DFT (PBE) gives the (110) facet of TaRu<sub>2</sub>Al [P4/mmm, No. 123] (8.7 Å film) an electronic DOS in a window of about ±0.2 eV centered on the Fermi energy of 0.577 states/eV per atom. r2SCAN meta-GGA gives a phosphorus-on-selenium substitution (next to 3 Ti) in a sheet of TaTi<sub>2</sub>Se<sub>6</sub> (8.33% P) a work function φ of 5.21 eV. RPBE gives Na<sub>2</sub>K<sub>2</sub>HCl<sub>3</sub> [I4/mmm, No. 139] (remark: doubtful) a harmonic average of the effective mass of holes over crystal directions of 5.234 m₀. PET-OMAD-S (machine-learned potential) gives a gallium-on-silicon substitution in ordered CoSi<sub>0.25</sub>Ge<sub>0.75</sub> [R3, No. 146] (1 in 4) an energy of substitution of 0.52 eV. DFT (PBE) gives a nitrogen-on-germanium substitution in ordered Si<sub>0.5</sub>Ge<sub>0.5</sub> [P-6m2, No. 187] (under +0.8% of biaxial strain in the (0001) plane, 1 in 18) (remark: doubtful: it includes the strain energy of another functional's geometry) an energy of substitution of 1.51 eV. DFT (PBE) predicts that Sc<sub>5</sub>AlN<sub>6</sub> [C2/m, No. 12] has a lowest ω<sub>opt</sub>(Γ) (< 0 if imaginary) of 161.5 cm^-1. r2SCAN meta-GGA predicts that the (11-20) facet of SnSi<sub>2</sub>Ge<sub>3</sub> [P3m1, No. 156] (4.0 Å film, hydrogen-capped) has an electron affinity χ of 2.82 eV. DFT (PBE) gives a copper-on-cobalt substitution (next to 8 Co and 4 Ta) in ordered Ta<sub>0.5</sub>Nb<sub>0.5</sub>Co<sub>3</sub> [P4/mmm, No. 123] (4.17% Cu) (remark: doubtful: the average over energy may be far from the value at the Fermi level itself, and can even change the other way) an electronic DOS in a window of about ±0.4 eV centered on the Fermi energy of 1.041 states/eV per atom. DFT (PBEsol) gives a neutral scandium monovacancy (site 3 of 3) in Sc<sub>3</sub>AlInN<sub>5</sub> [Cm, No. 8] (30-atom cell) a calculated widest gap in the density of states around E<sub>F</sub> of 1.608 eV and a calculated E<sub>LUMO</sub> − E<sub>HOMO</sub> of 0.000 eV. DFT-LDA gives Hf<sub>2</sub>ZrAl [Pmm2, No. 25] an electronic DOS in a window of about ±0.4 eV centered on the Fermi energy of 0.932 states/eV per atom. DFT (PBE) gives tetragonal SrZrO<sub>3</sub> a ΔE<sub>f</sub> of -3.25 eV per atom. In experiments on SrZrO3 (orthorhombic perovskite, Pnma), the formation enthalpy is -1768 kJ/mol (powder, 298.15 K, emf third-law analysis combined with binary oxide data). r²SCAN+D3(BJ) predicts that a free-standing 2D crystal of WSeTe [R3m, No. 160] (2 layers) (remark: doubtful) has an electron affinity χ of 3.26 eV. r2SCAN meta-GGA predicts that Cs4BiNbBr4Cl8 [C2/m] has a harmonic average of the effective mass of holes over crystal directions of 1.854 m₀ and a Cs<sub>4</sub>BiNbBr<sub>12</sub>–Cs<sub>4</sub>BiNbCl<sub>12</sub> mixing energy (R-3m endmembers as reference) of 1.789 meV/atom. DFT (PBE) predicts that the (11-20) surface of ZnSiN2 [R3m] (9.2 Å film) has an electron affinity χ of 4.18 eV. PBE+D3(BJ) gives a free-standing 2D crystal of SnSSe [Cm, No. 8] (2 layers) (remark: doubtful) a harmonic average of the effective mass of holes over crystal directions of 0.420 m₀. PBE+D3(BJ) predicts that the (100) facet of LaAlO<sub>3</sub> [I4/mcm, No. 140] (8.1 Å film) has an electron affinity χ of 2.40 eV. DFT (PBEsol) predicts that a phosphorus-on-sulfur substitution in ordered Ge<sub>0.5</sub>Si<sub>0.5</sub>S<sub>2</sub> [I-4, No. 82] (1 in 20) has an energy of substitution of 1.96 eV. DFT (PBEsol) predicts that the (11-20) surface of Cd3ZnS2Se2 [R3m] (8.2 Å film) has a valence band maximum below the vacuum level of 5.88 eV. r2SCAN meta-GGA predicts that the (010) surface of InGaAlBSb4 [Cm] (8.5 Å film) (remark: doubtful: it includes the strain energy of another functional's geometry) has a surface formation energy of 0.35 J/m2. B3LYP predicts that Hf<sub>2</sub>ZrTiO<sub>8</sub> [Pm, No. 6] has a calculated widest gap in the density of states around E<sub>F</sub> of 4.903 eV and a calculated E<sub>LUMO</sub> − E<sub>HOMO</sub> of 4.903 eV. DFT (PBEsol) predicts that ilmenite-type MgSnO<sub>3</sub> has an a of 5.279 Å and a unit-cell edge length c of 14.11 Å. In the lab, it shows a = 5.234 Å (rhombohedral). MACE-MPA-0+D3(BJ) (machine-learned potential) predicts that WMoS<sub>3</sub>Te [Pmn2<sub>1</sub>, No. 31] has a lowest ω<sub>opt</sub>(Γ) (< 0 if imaginary) of 17.57 cm^-1. DFT-LDA predicts that a sheet of Zn3PbSi2Cl18 has a harmonic average of the effective mass of holes over crystal directions of 1.830 m₀. DFT (PBE) predicts that a neutral nitrogen monovacancy (next to 2 Ge and 1 Si) in ordered Ge<sub>1.5</sub>Si<sub>1.5</sub>N<sub>4</sub> [R3, No. 146] (28-atom cell) has a mean outward NN displacement Δr around the defect of -0.092 Å and a maximum host-atom displacement of 0.276 Å. DFT (PBE) gives a (10-10) film of PtPb (about 11 Å thick, with Sn for the outermost Pb) an average nearest-neighbor distance of 2.796 Å, a thickness excluding van der Waals radii of 9.358 Å and a first-neighbor distance from a substitutional site to the film's host atoms of 2.759 Å. DFT (PBE) predicts that ordered Si<sub>0.75</sub>Ge<sub>0.25</sub>O<sub>2</sub> [C2, No. 5] has a mass per unit volume of 2.580 g/cm3, an average nearest-neighbor distance of 1.640 Å, an a of 7.192 Å, a unit-cell edge length b of 7.188 Å, a unit-cell edge length c of 7.093 Å and a β (conventional cell) of 90.29 deg. PBE0@PBE predicts that the (110) facet of ordered Ba<sub>0.5</sub>Sr<sub>0.5</sub>O [P4/mmm, No. 123] (5.4 Å film) has a valence band maximum below the vacuum level of 4.42 eV. PET-OMAD-S (machine-learned potential) gives a neutral Pt vacancy in Mo6PtAl [Pm-3] (32-atom cell, from the pure elements) a defect formation energy of 4.22 eV. DFT (PBEsol) gives neutral interstitial hydrogen in zinc blende InSb [F-43m, No. 216] (32-atom cell) a maximum host-atom displacement of 0.511 Å. DFT (PBEsol) predicts that the (110) facet of Ti<sub>2</sub>MoAl [Fm-3m, No. 225] (8.9 Å film) has a surface formation energy of 2.26 J/m2. SevenNet-l3i5 (machine-learned potential) gives VPd<sub>3</sub>Ni<sub>2</sub>Si<sub>3</sub> [Amm2, No. 38] a mean atomic volume of 13.3 Å³/atom. optB88-vdW gives a neutral oxygen monovacancy (next to 1 Si) in Zr<sub>2</sub>GeSiO<sub>8</sub> [I-4, No. 82] (24-atom cell, from the pure elements) (remark: doubtful: it includes the strain energy of another functional's geometry) a defect formation energy of 5.99 eV.